| formula | space group | case | functional | remark | result | measured |
|---|---|---|---|---|---|---|
| SiO2 | P6222 | -0.5% uniaxial strain along [0001] | PBE0@PBE | - | computed smallest valence-to-conduction band gap at the same k-point 8.355 eV | unstrained SiO2 (P42/mnm): optical gap = 8.75 eV (single crystal, 290 K, optical absorption threshold) |
| MoWTe<sub>4</sub> | #187 | - | LDA (VWN) | doubtful | hole effective mass m<sub>h</sub>* harmonically averaged over directions 0.542 mₑ | - |
| LiAlH4 | I41/a | -1% uniaxial strain along [001] | GGA-PBEsol | - | hole effective mass m<sub>h</sub>* harmonically averaged over directions 0.995 mₑ; strain energy per atom 0.221 meV per atom; uniaxial tensile stress (negative in compression) -0.578 GPa | - |
| VAlN<sub>2</sub>H | #187 | +2% biaxial strain in the (0001) plane, other dimensions held | GGA-PBEsol | - | near-Fermi-level density of states (DOS, window half-width ≈ 0.2 eV) 0.244 states/eV per atom; spin polarization near the Fermi level -39.83 %; largest single-site spin moment (m<sub>max</sub>) 0.731 μB; strain energy per atom 9.636 meV per atom; average in-plane stress (tensile positive) 8.670 GPa | - |
| K2TiWO6 | P4/mmm | - | GGA-PBEsol | - | ΔE<sub>f</sub> -2.46 eV per atom | - |
| Ruddlesden-Popper Fe<sub>2</sub>La<sub>2</sub>BaO<sub>7</sub> | - | - | PBE+U | - | lattice parameter a 3.979 Å; lattice constant c 20.77 Å | a = 3.95 Å (tetragonal, approximate value) |
| MgIn | P4/mmm | +2% biaxial strain in the (110) plane, other dimensions held | GGA-PBE | - | mean distance to the closest neighbouring atom 3.228 Å; shortest Mg–neighbor distance in the first coordination shell 3.228 Å; first-shell Mg bond distance (max.) 3.291 Å | - |
| GaN | #187 | - | PBEsol+D3(BJ) | doubtful: it includes the strain energy of another functional's geometry | ΔE relative to P63mc 543.1 meV per atom | - |
| monoclinic TaBiBa<sub>2</sub>O<sub>6</sub> | - | - | GGA-PBEsol | doubtful: it includes the strain energy of another functional's geometry | ΔE relative to Fm-3m -20.52 meV per atom | - |
| CrMnP<sub>2</sub> | #164 | - | PET-OMat-S (machine-learned potential) | without LO-TO splitting | highest-frequency Γ mode without LO–TO splitting 402 cm^-1 | - |
| CaMn<sub>2</sub>SbBi | #156 | - | PET-OMat-S (machine-learned potential) | - | bulk modulus B 31 GPa | - |
| ZrAlPbLaO<sub>6</sub> | #216 | on the lattice of LaPbAlTiO6 | HSE03 | - | computed smallest valence-to-conduction band gap at the same k-point 4.463 eV | - |
| Ta2WMoS8 | Pmm2 | - | GGA-PBE | doubtful: it includes the strain energy of another functional's geometry | ΔE<sub>f</sub> -0.98 eV per atom | - |
| Ge<sub>3</sub>Si<sub>3</sub>N<sub>8</sub> | #6 | +2.25% biaxial strain in the (001) plane | MACE-MPA-0+D3(BJ) (machine-learned potential) | - | mean atomic volume 11.7 Å3/atom | - |
| orthorhombic SiSe<sub>2</sub> | - | - | rev-vdW-DF2 | without LO-TO splitting | highest-frequency Γ mode without LO–TO splitting 484 cm^-1 | highest zone-centre phonon = 515 cm⁻¹ (bulk chain structure of edge-sharing tetrahedra, Raman) |
| MgGeO<sub>3</sub> ilmenite | - | - | GGA-PBEsol | - | mean atomic volume 9.8 Å3/atom | volume = 9.67 Å³/atom (diffraction) |
| Ru<sub>3</sub>Mo<sub>2</sub> | #166 | +2% biaxial strain in the (10-10) plane, other dimensions held | PW91 | - | near-Fermi-level density of states (DOS, window half-width ≈ 0.2 eV) 1.291 states/eV per atom | - |
| SbI<sub>2</sub> | - | free-standing 2D crystal | MACE-MPA-0 (machine-learned potential) | without LO-TO splitting | highest-frequency Γ mode without LO–TO splitting 109 cm^-1 | - |
| LiNa<sub>3</sub>S<sub>4</sub> | #187 | -2% uniaxial strain along [0001] | PET-MAD-S 1.6 (machine-learned potential) | - | strain energy per atom 1.375 meV per atom; uniaxial tensile stress (negative in compression) -1.099 GPa | - |
| MnNa<sub>3</sub>CPO<sub>7</sub> | #11 | +1% uniaxial strain along [001] | GGA-PBEsol | - | average electron effective mass 0.53 mₑ | - |
| ZnMgO<sub>2</sub> | #122 | +1% biaxial strain in the (100) plane | PBE+D3 | - | strain energy per atom 0.393 meV per atom; average in-plane stress (tensile positive) 0.560 GPa | - |
| NbTiN<sub>2</sub> | #123 | +1% uniaxial strain along [110] | GGA-PBE | - | average transverse strain -0.150 % | - |
| VSe | P63/mmc | - | MS2 | not the ground state | computed band gap 0.00 eV | - |
| CuAl | #123 | -0.75% uniaxial strain along [110] | EAM (force field) | doubtful: it relaxed to a cell whose proportions differ from the given one's by over 8% | lowest zone-center optical phonon frequency (negative if imaginary) 251.7 cm^-1 | - |